Computed values

1. half-Heusler CoSbZr: PBEsol mean lattice thermal conductivity at 300 K 24.10 W/(m K), mean lattice thermal conductivity at 300 K with a single isotope of each element 25.42 W/(m K); vs measured: thermal conductivity = 22 W/(m K) (polycrystal, 300 K, measured total)
2. tetragonal GeSiTa2Y2 (P4mm, tetragonal): HSE06 density of states within about 0.2 eV of the Fermi level 0.827 states/eV per atom